Calculated properties

1. FeCl3 (iron(III) chloride) [Pm-3m, no. 221], pressure: 4 GPa: SevenNet-0 (machine-learned potential) atomic volume 21.3 Å³/atom [lab value: FeCl3 (R-3) at ambient pressure: volume 23.12 Å³/atom (diffraction)]